{"compound": "K9(CN2)4(N3)", "space_group": "P-1, triclinic", "method": "r2SCAN", "density [g/cm³]": 1.99, "energy above competing phases [meV/atom]": 33, "cohesive energy [eV/atom]": 4.28}
{"compound": "MoH", "space_group": "P6_3/mmc, hexagonal", "method": "r2SCAN", "volume [Å³ per atom]": 8.7}
{"compound": "2H-AgNiO2", "space_group": "P6_3/mmc, hexagonal", "method": "r2SCAN+rVV10", "largest atomic moment [μB]": 0.98, "magnetisation [T]": 0.26, "size of the spin polarisation at Fermi level [%]": 100, "lead of parallel spins over the best other order [meV per magnetic atom]": 13, "experiment": "AgNiO2 (2H delafossite, charge-ordered tripled cell, P6322): ordered moment = 1.552 μB (for Ni, 4 K, neutron powder diffraction)"}
{"compound": "GaAsH2", "space_group": "P2_13, cubic", "method": "r2SCAN", "volume [Å³ per atom]": 16.5}
{"compound": "CsFeTaTe4", "space_group": "I-4, tetragonal", "system": "double counting: following, kelvin: 600", "method": "PBEsol+DMFT at 600 K", "magnetic ions' share of the states at the poorer edge of that gap [%]": 39}
{"compound": "C14 Ti2Ni3Si", "method": "r2SCAN", "computed band gap [eV]": 0.00}
{"compound": "Li7Sn", "space_group": "Fm-3m, cubic", "method": "r2SCAN", "density [g/cm³]": 1.83, "energy above competing phases [meV/atom]": 84, "cohesive energy [eV/atom]": 1.96, "states at Fermi level [per eV per atom]": 0.36}
{"compound": "L10 NbIr", "method": "r2SCAN", "bulk modulus [GPa]": 276, "experiment": "bulk modulus = 301 GPa (CuAu type)"}
{"compound": "NaFeSe2", "space_group": "C2/c", "method": "r2SCAN+rVV10", "density [g/cm³]": 4.13, "cohesive energy [eV/atom]": 3.63}
{"compound": "Th(CN2)2", "space_group": "P4/mcc, tetragonal", "method": "r2SCAN", "formation energy [eV per atom]": -0.61}
{"compound": "Fe5F14", "space_group": "C2, monoclinic", "system": "element: Fe", "method": "PBEsol+U+V", "mean U by linear response [eV]": 6.02, "mean V to the ligands by linear response [eV]": 1.30, "d share of the valence-band top by PBEsol+U+V [%]": 79}
{"compound": "Cs2Cu2F9", "space_group": "P4/mmm, tetragonal", "method": "r2SCAN", "formation energy [eV per atom]": -1.98}
{"compound": "Hf2Ta2O9", "space_group": "P2/c", "method": "r2SCAN", "volume [Å³ per atom]": 10.2}
{"compound": "FeSb2", "space_group": "Pnnm, orthorhombic", "system": "double counting: fixed, kelvin: 600", "method": "PBEsol+DMFT at 600 K with a fixed double counting, paramagnetic", "paramagnet's gap by DMFT [eV]": 0.0, "mass enhancement by DMFT": 2.6, "electronic heat capacity coefficient γ by DMFT, per formula unit [mJ/(mol K²)]": 33.7, "paramagnet's largest lasting local moment along one axis by DMFT [μB]": 1.1, "largest instantaneous local moment along one axis by DMFT [μB]": 1.92, "experiment": "FeSb2 (Pnnm): band gap = 0.03 eV (single crystal, thermally activated resistivity)"}
{"compound": "KTlCl2", "space_group": "P4/mmm, tetragonal", "method": "r2SCAN", "volume [Å³ per atom]": 32.3}
{"compound": "LiLa2FeO6", "space_group": "R-3", "method": "PBE", "net magnetic moment [μB per atom]": 0.00}